DFT results

r²SCAN predicts that NbAl in C2/m has a ρ of 5.969 g/cm^3, a mean nearest-neighbour (NN) spacing of 2.815 Å and a mean bond length at the Nb site for 12-fold coordination of 2.876 Å. HSE06 predicts that ordered In0.5Ga0.5P0.5As0.5 in Pmc21 has a calculated direct band gap of 1.355 eV. evGW0@r²SCAN predicts that CdZn5MgO7 in Cm has a calculated electronic band gap of 2.5 eV. HSE06 gives ordered Hf0.75Zr0.25Se1.25Te0.75 in P3m1 a N(E) within ~0.4 eV of EF of 0.161 states/eV per atom. rSCAN predicts that fluorite-type mercury(II) fluoride has a mean atomic volume of 14 Å^3/atom. Measurements on it find a volume of 14.17 Å³/atom (diffraction). GGA-PBEsol gives InRhHf4 in P4/mmm (-2.4% biaxial strain parallel to (001)) a mean atomic volume of 20 Å^3/atom. GGA-PBEsol gives LiNaKAs in R3m (at the lattice parameters of KNaLiP) a N(E) within ~0.2 eV of EF of 0.082 states/eV per atom. SG4 predicts that ordered Sr0.75Ca0.25Se2 in P2 has a mean atomic volume of 27 Å^3/atom. LDA predicts that ordered Ga0.5Al0.5P0.5Sb0.5 in Pmm2 has a lowest optical phonon frequency at Γ (imaginary shown as negative) of 74.15 1/cm. HSE06 predicts that InZrSc2 in P4/mmm (-2% biaxial strain parallel to (001)) has a lowest optical phonon frequency at Γ (imaginary shown as negative) of 109.0 1/cm. r²SCAN gives ilmenite-type magnesium metasilicate (ε = +4.5% along [0001], all other strain components zero) a calculated electronic band gap of 6.5 eV. When unstrained MgSiO3 (enstatite, Pbca) is measured, the band gap is 8.8 eV (300 K, normal-incidence specular reflectance). revTPSS gives Al2SiTe in I-42d (remark: doubtful) a me* of 0.32 m_0. HSE12s predicts that rhombohedral molybdenum diboride (under 5 GPa pressure) has a N(E) within ~0.2 eV of EF of 0.252 states/eV per atom. HISS gives BaGeO3 (barium germanate) in R-3 a calculated direct band gap of 6.279 eV. r²SCAN gives Sc4S3O5 in Cm a mean atomic volume of 16 Å^3/atom. HSE06 predicts that ordered InZr0.5Ti0.5 in P4mm has a mean atomic volume of 22 Å^3/atom. MS-B86bl gives ScTa2Al4 in I4/mmm a mean atomic volume of 18 Å^3/atom. rVV10 predicts that ordered Sn0.75Ge0.25Se in Pm (uniaxially strained by -2.25% along [010]) (remark: without LO-TO splitting) has an ω_max(Γ) of 192 1/cm. PBE0 gives K2SeSO8 in P1 (remark: doubtful: it relaxed to a cell whose proportions differ from the given one's by over 8%) a B0 of 18 GPa. rVV10 predicts that W2TiMoTe8 in P-6m2 (+1.5% uniaxial strain along [11-20], other dimensions held) has a N(E) within ~0.4 eV of EF of 0.299 states/eV per atom, an energy difference ΔE with respect to the unstrained lattice of 1.790 meV/atom and a uniaxial stress (tension positive) of 1.438 GPa. r²SCAN predicts that Ni3Rh2 in Immm has a longest Ni–X distance (X = first-shell neighbor) of 2.607 Å. GGA-PBEsol gives WTa in P21/m an electrical resistivity at 300 K of 7 μΩ·cm. GGA-PBEsol predicts that ordered In0.25Al0.75Sb in I-42m (+1% biaxial strain parallel to (100)) (remark: doubtful) has a low-frequency dielectric constant of 15. EAM (force field) gives CuAg2Mo2 in I4mm (ε = +2.4% along [001], all other strain components zero) (remark: doubtful: it relaxed to a cell whose proportions differ from the given one's by over 8%) an energy difference ΔE with respect to the unstrained lattice of 4.251 meV/atom and a uniaxial stress (tension positive) of 3.444 GPa. rMS-RPBEl gives AuTa in P4/mmm (3:3 superlattice) a formation energy per atom of -0.1 eV per atom. GGA-PBEsol predicts that tetragonal yttrium niobate has a mean atomic volume of 12 Å^3/atom. Experiment gives YNbO4 (C2/c) a volume of 12.36 Å³/atom (diffraction). r²SCAN predicts that AlAgIrNb in F-43m has a formation energy per atom of -0.3 eV per atom. rev-vdW-DF2 gives 2H-tungsten diselenide (applied [1-100]–[11-20] shear of +2.25%) an energy difference ΔE with respect to the unstrained lattice of 2.496 meV/atom and a shear stress τ of 1.710 GPa. r²SCAN gives CoMo in P4/mmm (-2% biaxial strain parallel to (001)) a strain along the (001) plane normal of 1.690 %. HSE06 gives Mo4HfTa in P-3m1 (at the lattice parameters of TaNbMo4) a N(E) within ~0.2 eV of EF of 0.656 states/eV per atom. GGA-PBEsol gives cubic Hf3N4 in I-43d (remark: doubtful) a mean high-frequency relative permittivity of 11.66 and a mean long-wavelength refractive index of 3.415. r²SCAN predicts that Pb3MgS2Se2 in R3m has a me* of 0.27 m_0.